DFT results

PtAgCuAl (Pmmm) (pressurized to 3 GPa) was studied in PBEsol, where its atomic volume equals 13.9 Å³/atom.

1T-SnSe2 (P-3m1) (pressurized to 4 GPa) was studied in LDA, where its atomic volume equals 22.4 Å³/atom. In the lab, SnSe2 (P-3m1) at ambient pressure shows a volume of 25.74 Å³/atom (diffraction).

Within PBE+D3(BJ), InBi3Te3 (R3m) (+1% biaxial strain in the (0001) plane) is found to have an atomic volume of 32.4 Å³/atom.

Within WC, Nb4CN3 (P3m1) is found to have an atomic volume of 13.2 Å³/atom.

BaCd2S3 (Cmmm) was studied in PET-MAD-S 1.6 (machine-learned potential), where its atomic volume equals 27.8 Å³/atom.

Ta4RuN5 (P-6m2) was studied in r2SCAN, where its atomic volume equals 10.8 Å³/atom.

Ti2PtPdSi2 (Pmn21) (+2.4% strain applied along the [001] axis) was studied in PET-OMat-S (machine-learned potential), where its atomic volume equals 15.1 Å³/atom.

La2Co2I (P-6m2) was studied in PBE, where its atomic volume equals 25.7 Å³/atom.

Sn3Si (P3m1) was studied in GFN1-xTB (tight binding), where its atomic volume equals 30.7 Å³/atom.

Within PBEsol, AuYS2 (P3m1) is found to have an atomic volume of 23.4 Å³/atom.

ordered In0.4Ga0.6As (R3m) ((0001) in-plane biaxial strain of +1%) was studied in PBE, where its atomic volume equals 26.5 Å³/atom.

Within LDA, Ta2Si3C3Sn2 (R3m) is found to have an atomic volume of 14.8 Å³/atom.

Within vdW-DF-C09, YHf2Zr (P-6m2) (pressurized to 1.5 GPa) is found to have an atomic volume of 23.1 Å³/atom.

Ba3B2N4 (P212121) ((001) in-plane biaxial strain of +0.8%) was studied in PBEsol, where its atomic volume equals 18.9 Å³/atom. When unstrained Ba3B2N4 (P212121) is measured, the volume is 19.25 Å³/atom (diffraction).

Os2CdZn4Ga (R-3m) (pressurized to 4 GPa) was studied in PET-OMAD-S (machine-learned potential), where its atomic volume equals 13.9 Å³/atom.

TiPS3 (R-3) (+1% biaxial strain in the (0001) plane) was studied in PBE+D3(BJ), where its atomic volume equals 18.3 Å³/atom.